According to GGA-PBEsol, FeTaO4 [F222] (+1.6% uniaxial strain along [100]) has a longest distance from Fe to its first shell of neighbours of 2.107 Å and a mean transverse strain of -0.574 %.
According to CHGNet 0.3.0 (machine-learned potential), TaW$_{2}$N$_{3}$ [P$\bar{6}$m2] (+1% [0001] uniaxial strain) has a volume of 10.6 Å³/atom.
According to SevenNet-0 (machine-learned potential), KIF$_{2}$ [R$\bar{3}$m] has a volume of 24.3 Å³/atom.
According to PBE+U, Pb$_{2}$NiV$_{2}$O$_{8}$ [P2$_{1}$/m] has a largest spin moment on one atom of 1.760 μB.
At the r2SCAN+rVV10 level, IGZO [R3m] shows a computed band gap of 1.67 eV. In experiments on InGaZnO4 (R-3m), the band gap is 3.27 eV (powder, optical gap).
According to PET-MAD-S 1.6 (machine-learned potential), NbMoN$_{2}$ [P$\bar{3}$m1] (biaxial ε$_{∥}$ = -1.2%, (10$\bar{1}$0) plane) has a volume of 10.3 Å³/atom.
According to GGA-PBE, CePdGa$_{6}$ [P4/mmm] has a density of 7.197 g/cm³, a mean distance to the nearest neighbour of 2.633 Å, a lattice constant a of 4.387 Å, a lattice constant c of 7.969 Å and a mean distance from the Ce site to its 16 nearest neighbours of 3.367 Å. When it is measured, a = 4.345, c = 7.917 Å (layered tetragonal, single crystal X-ray diffraction).
According to MACE-MPA-0 (machine-learned potential), MnFePd [I4mm] (remark: doubtful: it relaxed to a cell whose proportions differ from the given one's by over 8%) has a bulk modulus of 111 GPa.
According to PBE+D3(BJ), PtNiTe$_{2}$ [R3m] (biaxial ε$_{∥}$ = +2.25%, (0001) plane) has a strain normal to the (0001) plane of -2.578 %.
At the GGA-PBE level, ZnTe [F-43m] (+1.5% biaxial strain in the (110) plane) shows a computed band gap of 0.89 eV. Measurements on unstrained ZnTe (F-43m) find a band gap of 2.3 eV (bulk).
According to MACE-MPA-0 (machine-learned potential), LaYIn$_{2}$O$_{6}$ [P3m1] (remark: without LO-TO splitting) has a highest zone-center phonon frequency of 506 cm-1.
At the GGA-PBEsol level, Hf3SnO8 [Pmm2] (+2% uniaxial strain along [100], other dimensions held) (remark: doubtful) shows a hole mass (harmonic mean over directions) of 1.899 m_e.
According to GGA-PBE, Zn$_{4}$S$_{2}$SeTe [P3m1] (P3m1 ordering, 30% unlike pairs) has an energy relative to the P3m1 order with 20% unlike pairs of 0.434 meV/atom.
According to PET-MAD-S 1.6 (machine-learned potential), Rb$_{2}$KInF$_{6}$ [Fm$\bar{3}$m] has a volume of 19.0 Å³/atom. In the lab, it shows a volume of 18.78 Å³/atom (298 K, diffraction).
At the GGA-PBE level, 4H-silicon carbide (+1.5% (0001) biaxial strain, out-of-plane dimension fixed) shows a hole mass (harmonic mean over directions) of 0.604 m_e, an energy relative to the unstrained cell of 8.310 meV/atom and a mean in-plane stress, positive in tension of 8.271 GPa. Measurements on unstrained SiC (4H, P63mc) find a hole mass of 1 m_e (300 K).
According to revTPSS, MnFe$_{2}$Pt [Pmm2] (-3% [010] uniaxial strain) has a net magnetic moment of 2.34 μB/atom.